First-principles data

With LDA, we obtain for K2Zn3N2Te (P6/mmm) (at 1 GPa) a theoretical direct gap Eg,dir of 0.893 eV.
Calculations on Co4Fe3 (R-3m) (under uniaxial strain of +2.4% in the [11-20] direction, other dimensions fixed) with LDA yield an average DOS within approximately ±0.2 eV of the Fermi level of 1.645 states/eV per atom, a ΔE vs. the undeformed cell of 10.49 meV atom⁻¹ and a σ (uniaxial, tension positive) of 13.95 GPa.
Experiment gives Ba2ZrTiO6 (alloy, Pm-3m) at ambient pressure a band gap of 3.3 eV (diffuse reflectance). With PBE, we obtain for Ba2ZrTiO6 (P4/mmm) (at 8 GPa) a theoretical band gap of 2.23 eV.
Calculations on C5Hf4Zr (R-3m) (biaxial ε∥ = -1%, (0001) plane) with PET-OMat-S (machine-learned potential) yield a cell volume per atom of 12.5 Å3/atom.
With PBEsol, we obtain for N4Nb3Ta (Imm2) (biaxial ε∥ = +2.4%, (001) plane) a cell volume per atom of 10.8 Å3/atom.
With r2SCAN, we obtain for Al3InN4 (Cm) a mass per unit volume of 4.515 g/cm³, a mean nearest-neighbour distance of 1.920 Å, a unit-cell parameter a of 10.36 Å, a lattice constant b of 6.419 Å, a c lattice constant of 7.593 Å and a ∠(a, c) of the conventional cell of 132.8 °.
Calculations on AlN4Sc2Y (I-4m2) ([100] axis strained uniaxially by +1.5%) with SevenNet-0+D3(BJ) (machine-learned potential) yield a cell volume per atom of 11.7 Å3/atom.
Measurements on unstrained LaAlO3 (perovskite) find a band gap of 5.6 eV (d-state bandgap). With PBEsol, we obtain for cubic LaAlO3 (Pm-3m) (on the lattice of YAlO3) a theoretical band gap of 3.56 eV.
With SevenNet-0 (machine-learned potential), we obtain for L12 MnPd3 a longitudinal acoustic velocity (polycrystalline average) of 3.718 km s⁻¹, a transverse acoustic velocity vT in polycrystalline form of 1.902 km s⁻¹ and a Debye temperature (elastic) of 255.9 K.
With PBE, we obtain for Cd2PtZn (P4/mmm) an average DOS within approximately ±0.2 eV of the Fermi level of 0.341 states/eV per atom and an average band velocity magnitude at EF of 9.736 10⁵ m/s.
With HSE06, we obtain for normal spinel Zn2SnO4 (Fd-3m) a theoretical direct gap Eg,dir of 2.122 eV.
Calculations on Cl4CsK3 (Pm-3m) with WC yield a theoretical band gap of 4.61 eV.
With PBE+D3, we obtain for Ca3Sr (P6_3/mmc) a cell volume per atom of 46.3 Å3/atom.
With PBE, we obtain for Bi2FeGa6Tm2 (P4/mmm) a formation energy of -0.32 eV atom⁻¹.
Calculations on Cd3S5Zn2 (I4/mmm) (at the lattice parameters of Mg3Zn2S5) with PBEsol (remark: doubtful) yield an average DOS within approximately ±0.2 eV of the Fermi level of 0.099 states/eV per atom.
Calculations on CsHgSe3Y (Cmcm) with PBEsol yield a me* of 0.21 m_e.